Computed values

formula & symmetry & system & method & remark & result & experiment \\
\hline
half-Heusler AuMgSn & - & - & r²SCAN & - & V/N 22 Å³ per atom & volume 21.95 Å³/atom (diffraction) \\
imiterite (Ag$_{2}$HgS$_{2}$) & P2$_{1}$/c & - & r2SCAN+rVV10, harmonic & - & one-dimensional root-mean-square displacement of silver at 298 K from dispersion-corrected r2SCAN 0.1807 Å & - \\
orthorhombic AsHS$_{2}$ & Pna2$_{1}$ & gap: G0W0 & the Bethe-Salpeter equation (on r2SCAN's bands) & - & BSE binding energy of the lowest singlet exciton 0.712 eV; first bright exciton energy above S$_{1}$ 0.000 meV; energy difference ΔE between the first non-dark singlet state and the lowest singlet state 0.000 meV; total oscillator strength of the lowest bright exciton 0.18 per nm³; first bright exciton's oscillator strength in its most strongly absorbed polarisation 0.5 per nm³; E(S$_{1}$) − E(T$_{1}$) 232.4 meV & - \\
La8Ge5As & I-4 & - & r²SCAN & - & net magnetic moment μ 0.0 μ_B/atom & - \\
Sr2FeUO6 & P21/c & - & r2SCAN+U & - & B$_{0}$ 148 GPa & - \\
orthorhombic B$_{2}$CoNb(210) slab & Pnma & - & r²SCAN & - & surface energy per unit area 2.7 J/m² & - \\
double perovskite AlCa$_{2}$NbO$_{6}$ & - & - & HSE06 & - & ΔH$_{f}$ -3.1 eV per atom & - \\
monoclinic Cu$_{2}$Te$_{3}$Zr & C2/m & wavelength: 633, thickness: 10 & PBEsol & only rough, in a semimetal & intermediate-to-maximum principal plasma frequency ratio 0.35 & - \\
In3AlP4 & P-43m & - & HSE06 & - & theoretical E$_{g}$^dir 2.07 eV; theoretical E$_{g}$ (with SOC) 2.04 eV & In3AlP4 (alloy, P63mc): band gap 2.05 eV (nanostructure, 300 K, cathodoluminescence) \\
Mg4Te3S & Pmm2 & - & strained cells' stresses (r2SCAN+rVV10) & - & longitudinal modulus used as AMSET input 62 GPa & - \\
tetragonal InPd$_{2}$Sn$_{2}$ & P4/mbm & - & r2SCAN, with independent particles & - & optical constant k of the film at 248 nm 2.54; Re(ñ) of the film at 248 nm 1.42 & - \\
monoclinic CaCrLaO$_{6}$Ti & Pc & - & HSE06, on the structure from r2SCAN, of the electrons alone, at long wavelengths & - & birefringence 0.009; RI 2.228 & - \\
cubic PoY & Fm$\bar{3}$m & - & r²SCAN & - & net magnetic moment μ 0.0 μ_B/atom & - \\
rhombohedral barium arsenate (Ba$_{3}$(AsO$_{4}$)$_{2}$) & R$\bar{3}$m & - & Boltzmann equation in the hybrid HSE06 & - & coherence fraction κ$_{C}$/κ$_{L}$ at 300 K (HSE06, BTE) 31.84 %; κ$_{L}$ anisotropy (max/min) at 300 K from the HSE06 phonon BTE 1.26; κ$_{L}$ along the lowest-κ direction at 300 K (HSE06, BTE) 0.92 W/mK; average fractional linewidth Γ/ω at T = 300 K from the HSE06 phonon BTE 7.01 %; directionally averaged HSE06 κ$_{L}$ at 300 K 0.999 W/mK & - \\
tetragonal ordered PtSe$_{0.25}$S$_{0.75}$ & P$\bar{4}$m2 & - & HSE06 & - & theoretical E$_{g}$^dir 1.56 eV & - \\
hexagonal B$_{2}$Ir$_{3}$Th & P6/mmm & - & r²SCAN & - & V/N 14 Å³ per atom & volume 13.84 Å³/atom (diffraction) \\
tetragonal Bi$_{2}$CaLa$_{2}$ & I4/mmm & - & r2SCAN, for the best-conducting or the mean polarisation & above a zero of ε1 at 0.85 eV that is too damped to count & lowest plasmon resonance energy (max-conductivity or avg. polarization) 11.91 eV & - \\
cubic GaNiSn & F$\bar{4}$3m & - & PBEsol & - & density 8.02 g cm⁻³; ΔE vs. competing phases 37 meV per atom; total DOS at the Fermi energy 0.34 per eV per atom & - \\
Zr6MnZn5 & Immm & (013) surface, no spin & r²SCAN & - & surface energy per unit area 1.9 J/m² & - \\
NbMo5 & Cmmm & - & rev-vdW-DF2 & - & V/N 16 Å³ per atom & - \\
orthorhombic Nb$_{2}$O$_{6}$Ti & Pmn2$_{1}$ & - & HSEsol & - & theoretical E$_{g}$^dir 1.28 eV; density 5.52 g cm⁻³; ΔE vs. competing phases 22 meV per atom & - \\
Cd2ZnSe2S & Cmc21 & - & r2SCAN+rVV10 & - & theoretical E$_{P}$ at the smallest direct gap 3.45 eV & - \\
cubic BiHg$_{2}$La & Fm$\bar{3}$m & - & PBEsol & - & V/N 27 Å³ per atom & - \\
tetragonal Cu$_{2}$SiTe$_{4}$Zn & I$\bar{4}$ & temperature: 300, grain: 50 & PBEsol & - & maximum directional κ$_{lat}$ at T = 300 K from the phonon BTE with PBEsol force constants 9.23 W/mK; directionally averaged isotopically pure lattice thermal conductivity κ$_{lat}$ at 300 K from the Boltzmann transport equation with the PBEsol functional 9.07 W/mK; τ$_{4ph}$⁻¹/τ$_{tot}$⁻¹ of heat-carrying modes (300 K, BTE, PBEsol) 16.6 %; phonon mean free path at 50% cumulative lattice thermal conductivity at 300 K (BTE, PBEsol) 145.8 nm; lattice thermal conductivity along the a axis at 300 K from the Boltzmann transport equation with the PBEsol functional 9.23 W/mK; PBEsol phonon thermal conductivity in the b direction at 300 K from Boltzmann transport theory 9.23 W/mK & - \\